Simulation summary

Crystal & Symmetry & System & experiment & Theory & Remark & Result \\
\hline
AsGaIn$_{5}$P$_{2}$Sb$_{3}$ & #6 & +5.4% [010]/[001] shear strain & - & HSE03 & doubtful: the step to a band edge, which was taken from another method's bands, may not hold here & calculated E$_{gap}$ 0.00 eV \\
Al$_{4}$As$_{3}$InP$_{2}$ & #160 & uniaxial [0001] strain of +2% & - & PBEsol & - & electron effective mass 0.33 m0 \\
AlBCTe & #156 & - & - & rev-vdW-DF2 & - & calculated E$_{gap}$ 0.00 eV \\
TiO2 & Fm-3m & on the lattice of HfO2 & - & r2SCAN & - & mean nearest-neighbor separation 2.190 Å; avg. NN distance at the Ti site (8 neighbors) 2.190 Å \\
NiAs-type ZrTe & P63/mmc & - & - & PBEsol & - & N(E) within ~0.2 eV of E$_{F}$ 0.401 states/eV per atom \\
CoO & P63/mmc & - & CoO (Fm-3m): volume = 9.68 Å³/atom (diffraction) & PBE & - & volume per atom 9.2 Å3/atom \\
Ag$_{3}$AsCa$_{3}$P$_{2}$ & #189 & P-62m site ordering, fraction of unlike pairs = 67% & - & r2SCAN+D3(BJ)-ATM & - & volume per atom 20.1 Å3/atom \\
ordered WS$_{1.75}$Te$_{0.25}$ & #8 & uniaxial [100] strain of -0.8% & - & PBE+D3(BJ) & - & hole effective mass (harmonic mean over directions) 0.774 m0; strain energy E$_{s}$ 0.851 meV per atom; σ (uniaxial, tension positive) -1.764 GPa \\
GeSe$_{4}$Te & #65 & - & - & MACE-MPA-0 (machine-learned potential) & - & heat of formation 0.09 eV per atom \\
GeIrNi & #194 & - & - & rev-vdW-DF2 & - & calculated E$_{gap}$ 0.00 eV \\
BP & #187 & - & BP (F-43m): Poisson's ratio = 0.19 & rev-vdW-DF2 & - & C33 28.98 GPa; C44 6.67 GPa; VRH Poisson's ratio 0.230 \\
CdCs$_{2}$F$_{6}$Mo & #225 & - & - & r2SCAN & - & net spin moment 0.40 μ_B/atom \\
RuFeTe4 & P2/m & +2% uniaxial strain along [010] & - & PBEsol & doubtful: the gap is so narrow that the bands may be crossed or inverted & calculated direct band gap 0.812 eV \\
NbP & #109 & - & highest zone-centre phonon = 389.2 cm⁻¹ (non-centrosymmetric body-centred tetragonal (NbAs type), single crystal, 300 K, polarized micro-Raman) & PET-MAD-S 1.6 (machine-learned potential) & without LO-TO splitting & highest optical phonon frequency at Γ 359 cm⁻¹ \\
Na$_{2}$NbO$_{6}$Ta & #146 & - & - & LDA & - & electron effective mass 0.69 m0 \\
GaInO$_{6}$Sc$_{2}$ & #146 & +1.5% biaxial (0001) strain at constant perpendicular cell length & - & r2SCAN+rVV10 & - & electron effective mass 0.42 m0 \\